| compound | space group | case | measured | theory | result |
|---|---|---|---|---|---|
| potassium manganese iodide (KMnI3) | P63/mmc, hexagonal | - | - | HSE | computed E_g^dir 3.771 eV; largest local magnetic moment (spin contribution) 4.508 Bohr magnetons |
| gallium aluminum nitride (GaAl3N4) | Pm, monoclinic | - | Al0.75Ga0.25N (alloy, wurtzite, P63mc): band gap = 5.25 eV (film, 300 K, deep-UV photoluminescence) | HSE06+D3(BJ)-ATM | computed E_g^dir 4.932 eV |
| MgOSSr | R3m, rhombohedral | at p = 4 GPa | - | HSE06@PBE | computed E_g^dir 3.443 eV |
| C5Si4Zr | P3m1, trigonal | - | - | GGA-PBEsol | computed E_g^dir 0.575 eV |
| lead zirconium titanium oxide (Pb2ZrTiO6) | I4mm, tetragonal | - | - | rev-vdW-DF2 | computed E_g^dir 2.522 eV |
| Ge2N8Si3Sn | Pm, monoclinic | +2.4% (010) biaxial strain | - | r²SCAN | computed E_g^dir 2.567 eV |
| alpha-PbO2-type O2Sn | - | - | O2Sn (Pbcn): band gap = 3.74 eV (film, optical transmission) | GGA-PBE | computed E_g^dir 1.145 eV |
| tungsten oxide (WO3) | Pm-3m, cubic | under uniaxial strain of +2.4% in the [111] direction, other dimensions fixed | unstrained WO3 (P21/c): smallest direct gap = 3.5 eV (direct optical gap, photoelectrochemical) | GW (G0W0 from PBEsol) | computed E_g^dir 2.114 eV |